Simulation summary

Within PET-OMAD-S (machine-learned potential), MgAg$_{2}$SnS$_{4}$ (I$\bar{4}$, No. 82) is found to have an enthalpy of formation of -0.55 eV/atom.
RuMo (P4/mmm, No. 123) was studied in PBE, where its average DOS within approximately ±0.2 eV of the Fermi level equals 1.107 states/eV per atom and its average v$_{F}$ equals 5.772 10⁵ m/s.
Within LDA, a sheet of TaS2 is found to have a WF of 6.07 eV.
Within PBE, In4P3Sb (Amm2) (-1.2% uniaxial strain along [010]) is found to have a volume of 28.7 Å3/atom.
zinc-blende CdTe (F-43m) (+1% biaxial strain in the (110) plane) was studied in PET-OMAD-S (machine-learned potential) (remark: without LO-TO splitting), where its highest optical phonon frequency at Γ equals 141 cm-1. In the lab, unstrained CdTe (F-43m) shows a highest zone-centre phonon of 141 cm⁻¹ (Raman scattering).
Pb2ZrTiO6 (P4mm) was studied in HSE06, where its computed band-gap energy equals 3.06 eV.
ordered Co$_{2}$Ge$_{0.5}$Si$_{0.5}$ (Pmn2$_{1}$, No. 31) was studied in LAK (remark: doubtful: it includes the strain energy of another functional's geometry), where its enthalpy of formation equals 0.04 eV/atom.
Within PBE+D3(BJ), Sn2BrI3 (P3m1) is found to have a bulk modulus B of 14 GPa.
Within LDA, CoNi$_{4}$Si$_{10}$ (R$\bar{3}$m, No. 166) (uniaxial strain ∥ [0001]: +1.5%, transverse dimensions constant) is found to have a computed band-gap energy of 0.00 eV.
Within WC, a 2D slab of Cd$_{2}$ZnCl$_{6}$ is found to have a frequency of the lowest Γ-point optical mode (negative values denote imaginary frequencies) of 42.73 cm-1.
Within PBE, Ba2SrTi3O9 (Amm2) is found to have a volume of 13.1 Å3/atom.
HgInAlTe$_{4}$ (I$\bar{4}$, No. 82) (ε_[110] = +1.2%, uniaxial) was studied in MACE-MPA-0 (machine-learned potential), where its strain energy equals 0.555 meV atom⁻¹ and its uniaxial stress (tension positive) equals 0.412 GPa.
thiospinel CoNi2S4 (Fd-3m) (+2% biaxial strain in the (100) plane, other dimensions held) was studied in PBE, where its average DOS within approximately ±0.4 eV of the Fermi level equals 0.605 states/eV per atom, its strain energy equals 9.541 meV atom⁻¹ and its mean in-plane stress σ$_{∥}$ (positive = tensile) equals 5.091 GPa.
Within PBEsol, a 2D slab of CdNi$_{2}$Br$_{6}$ is found to have an a-axis length of 3.701 Å, a b-axis length of 19.52 Å, an average nearest-neighbor distance ⟨d$_{NN}$⟩ of 2.532 Å, a thickness excluding van der Waals radii of 3.064 Å, a shortest Br nearest-neighbour distance of 2.486 Å and a longest Br bond length in the first coordination shell of 2.759 Å.
SrPbTi$_{2}$O$_{6}$ (P4/mmm, No. 123) (cell parameters taken from SrPbSn$_{2}$O$_{6}$) was studied in r2SCAN, where its average nearest-neighbor distance ⟨d$_{NN}$⟩ equals 2.196 Å and its mean Ti-site bond distance (CN = 6) equals 2.034 Å.
Ag$_{2}$Cu$_{3}$NiSn$_{2}$ (Pm, No. 6) (ε_[010] = -3%, uniaxial) was studied in PET-OMat-S (machine-learned potential), where its strain energy equals 3.459 meV atom⁻¹ and its uniaxial stress (tension positive) equals -2.244 GPa.